DFT-PBE predicts that Nd4IrNi6Si6 [Im-3m] has a volume of 16.4 Å^3/atom. PET-OMat-S (machine-learned potential) gives Sr4MoFe3O12 [P4/mmm] (uniaxial strain ε = +1.5% along [100]) a volume of 12.5 Å^3/atom. SevenNet-l3i5 (machine-learned potential) predicts that Na2KCrF6 [Fm-3m] has a volume of 17.0 Å^3/atom. SevenNet-l3i5+D3(BJ) (machine-learned potential) predicts that NaH2As3O9 [P-1] has a volume of 11.8 Å^3/atom. Measurements on it find a volume of 11.56 Å³/atom (diffraction). MACE-MPA-0 (machine-learned potential) predicts that BiSb [P2/m] has a volume of 34.8 Å^3/atom. MACE-MPA-0 (machine-learned potential) gives GdNi5 [P6/mmm] (uniaxial strain ε = -1.5% along [11-20]) a volume of 13.7 Å^3/atom. Measurements on unstrained GdNi5 (P6/mmm) find a volume of 13.79 Å³/atom (diffraction). PBE+D3(BJ) predicts that WVS2Se2 [P-6m2] (uniaxial strain ε = +2% along [1-100]) has a volume of 18.3 Å^3/atom. DFT-r2SCAN gives GeSiO4 [Cmmm] a volume of 8.5 Å^3/atom. PET-OMat-S (machine-learned potential) gives Sn3Si2GeO12 [P2] (at 2.5 GPa) a volume of 13.9 Å^3/atom. MACE-MPA-0 (machine-learned potential) gives TaNb3N4 [P3m1] a volume of 12.9 Å^3/atom. DFT-r2SCAN predicts that Ir3Ge7-type Mo3Sb7 (2 GPa) has a volume of 21.9 Å^3/atom. DFT-PBEsol predicts that fluorite-type CuAl2 [Fm-3m] has a volume of 15.7 Å^3/atom. Experiment gives CuAl2 (I4/mcm) a volume of 14.96 Å³/atom (diffraction).